crystal, symmetry, theory, computed band gap [eV], observed
LiFeGe2O6, C2/c, r2SCAN+U, 3.1, -
Ag2Mg10Ba, Fmmm, r²SCAN, 0.0, -
Bi3CaO6, R-3, r2SCAN+rVV10, 0.0, -
B20 RuSi, -, DD-RSH-CAM with spin-orbit coupling, 0.4, band gap = 0.26 eV (electrical transport)
CaBaSi, Pnma, HSE06, 0.6, -
cubic K2TeCl6, Fm-3m, HSE06, 3.1, -
CaRbAs, P6_3/mmc, HSE06, 1.4, -
BiMgK, P4/nmm, r²SCAN, 1.0, "band gap = 0.02 eV (single crystal, 5.2 K, scanning tunnelling spectroscopy)"
ordered CdTe0.75S0.25, P3m1, DD-RSH-CAM with spin-orbit coupling, 1.2, -
WRb2Se4, Pnma, HSE06, 2.0, -
orthorhombic BeSiN2, -, HSE06, 6.5, -
CdBa2TeO6, R-3, HSE06, 2.9, "CdBa2TeO6 (I4/m): band gap = 3.3 eV (powder, diffuse reflectance)"